Simulation summary

- rhombohedral PtSn3S8 (No. 166), neutral S antisite on the Sn site (S_{Sn}), 24-atom supercell: HSE06+D3(BJ) computed maximum gap around the Fermi energy 1.361 eV, computed E_LUMO − E_HOMO 1.361 eV
- monoclinic AgBaSbSe3 (No. 11): DD-PBE0 computed maximum gap around the Fermi energy 1.142 eV, computed E_LUMO − E_HOMO 1.142 eV
- SbSeCl (R-3m), Pb substituting for Sb, 1 in 8: rVV10 computed maximum gap around the Fermi energy 0.508 eV, computed E_LUMO − E_HOMO 0.000 eV
- monoclinic Fe2Cs4O5 (No. 15): r2SCAN+rVV10 (remark: not the ground state) computed maximum gap around the Fermi energy 1.110 eV, computed E_LUMO − E_HOMO 1.110 eV
- monoclinic HfAsO4F (No. 12): HSE06 computed maximum gap around the Fermi energy 6.836 eV, computed E_LUMO − E_HOMO 6.836 eV
- chalcopyrite-type zinc silicon phosphide: WC computed maximum gap around the Fermi energy 1.191 eV, computed E_LUMO − E_HOMO 1.191 eV [measured: band gap 2.05 eV (chalcopyrite, single crystal, 298 K, approximate value)]
- triclinic Pt2Sn2SSe7 (No. 1): GW (G0W0 from r2SCAN) computed maximum gap around the Fermi energy 1.151 eV, computed E_LUMO − E_HOMO 1.151 eV
- delafossite CuYO2 (No. 166), Ag atom occupying a Cu lattice site (Ag_{Cu}), 1-in-7 replacement: HSE06 computed maximum gap around the Fermi energy 3.967 eV, computed E_LUMO − E_HOMO 3.967 eV [measured: undoped CuYO2 (phase not stated): optical gap 3.5 eV]
- AgNCO (R-3), In substituting for Ag, 16.7% In: HSE06 computed maximum gap around the Fermi energy 3.736 eV, computed E_LUMO − E_HOMO 3.736 eV
- cobaltkieserite (H2CoSO5), N atom occupying an O lattice site (N_{O}) (next to 1 H and 1 S), dopant: N, 5%: vdW-DF-cx (remark: doubtful) computed maximum gap around the Fermi energy 0.789 eV
- monoclinic iridium pernitride (IrN2) (No. 14), Y atom occupying an Ir lattice site (Y_{Ir}), 1-in-12 replacement: HSE06 computed maximum gap around the Fermi energy 0.551 eV, computed E_LUMO − E_HOMO 0.551 eV
- M'-yttrium tantalate (No. 13): DD-r2SCANH computed maximum gap around the Fermi energy 6.717 eV, computed E_LUMO − E_HOMO 6.717 eV [measured: optical gap 5.1 eV (at an unstated temperature, from absorption and luminescence, on a powder)]
- scrutinyite (lead dioxide), Si atom occupying a Pb lattice site (Si_{Pb}), 1-in-8 replacement: HSE06 computed maximum gap around the Fermi energy 0.227 eV, computed E_LUMO − E_HOMO 0.227 eV [measured: undoped PbO2 (β, P42/mnm): optical gap 1.7 eV]
- LaCu4Ga (F-43m), Ni substituting for Cu, 1 in 16: HSE06 computed maximum gap around the Fermi energy 0.265 eV, computed E_LUMO − E_HOMO 0.000 eV
- orthorhombic selenium dioxide (SeO2) (No. 26), Pb atom occupying a Se lattice site (Pb_{Se}) (site 2 of 2), dopant: Pb, 12.5%: GW (G0W0 from r2SCAN) computed maximum gap around the Fermi energy 1.730 eV, computed E_LUMO − E_HOMO 1.730 eV
- alpha-magnesium sesquicarbide: HSE06 computed maximum gap around the Fermi energy 2.440 eV, computed E_LUMO − E_HOMO 2.440 eV
- tetragonal TlNaO2 (No. 141), Mg atom occupying a Na lattice site (Mg_{Na}), 1-in-8 replacement: PBEsol computed maximum gap around the Fermi energy 0.338 eV, computed E_LUMO − E_HOMO 0.000 eV
- MgCdZnS3 (Cm), neutral S vacancy (next to 1 Cd, 2 Mg and 1 Zn), 36-atom cell: DD-RSH-CAM computed maximum gap around the Fermi energy 3.297 eV, computed E_LUMO − E_HOMO 3.297 eV
- tetragonal ReRb2FCl5 (No. 107): r2SCAN+rVV10 computed maximum gap around the Fermi energy 1.629 eV, computed E_LUMO − E_HOMO 1.629 eV
- rhombohedral Cu3K2CsSb2 (No. 166), neutral vacant Sb site (Va_{Sb}), 32-atom supercell: HSE06 computed maximum gap around the Fermi energy 1.197 eV, computed E_LUMO − E_HOMO 0.000 eV, maximum spin magnetic moment on a single atom 0.028 μB
- tetragonal Al3GaSb4 (No. 121): MS1 computed maximum gap around the Fermi energy 1.127 eV, computed E_LUMO − E_HOMO 1.127 eV
- Pb2ScTaO6 (Pmm2): PBE0 computed maximum gap around the Fermi energy 4.195 eV, computed E_LUMO − E_HOMO 4.195 eV
- trigonal SnHfSSe3 (No. 156), As atom occupying a S lattice site (As_{S}) (next to 3 Sn), 1-in-6 replacement: r2SCAN+D3(BJ) computed maximum gap around the Fermi energy 0.427 eV, computed E_LUMO − E_HOMO 0.000 eV
- thortveitite-type indium germanate (No. 12): HSE06 computed maximum gap around the Fermi energy 3.829 eV, computed E_LUMO − E_HOMO 3.829 eV [measured: band gap 4.43 eV]